## thortveitite-type lutetium pyrosilicate, (110) surface plane, 10.6 Å thick film
PW91 results
calculated band gap: 4.19 eV
experiment: bulk Lu2Si2O7 (C2/m): optical gap 7.15 eV (10 K, exciton peak in synchrotron VUV luminescence excitation)

## epsilon-dititanium nitride
GGA-PBE results
lattice constant a: 4.955 Å
lattice constant c: 3.035 Å
density: 4.892 g/cm³
mean distance to the nearest neighbour: 2.080 Å
shortest distance between two atoms: 2.080 Å
experiment: a = 4.943, c = 3.036 Å (anti-rutile type, 298 K), density 4.91 g/cm³ (X-ray density)

## ordered Hf<sub>0.25</sub>Zr<sub>0.75</sub>N in P-3m1
GGA-PBEsol results
lattice constant a: 3.153 Å
lattice constant c: 21.71 Å

## GeSi<sub>2</sub>N<sub>4</sub> in P2<sub>1</sub>/m, neutral V<sub>Si</sub> (site 1 of 2), 28-atom host supercell
GGA-PBE results
mean outward shift of the defect site's first shell of neighbours: 0.118 Å
largest shift of a host atom: 0.204 Å

## PdCu<sub>4</sub>Al<sub>4</sub>Sn in Cm, neutral Al<sub>Cu</sub> (next to 4 Al, 3 Cu, 1 Pd and 2 Sn), 30-atom host supercell
GGA-PBE results
density of states within about 0.4 eV of the Fermi level: 0.252 states/eV per atom

## TaW<sub>2</sub> in Fmmm, (001) surface plane, 6.7 Å thick film
GGA-PBE results
remark: doubtful: it includes the strain energy of another functional's geometry
surface energy: 3.36 J/m²

## NbWSe2Te2 in P3m1, neutral Nb-on-W antisite, 24-atom cell, from the pure elements
revPBE results
remark: doubtful: it includes the strain energy of another functional's geometry
formation energy: -1.03 eV

## diamond-cubic Ge in Fd-3m
MACE-MPA-0 (machine-learned potential) results
volume: 23.4 Å³ per atom
experiment: volume 22.63 Å³/atom (diffraction)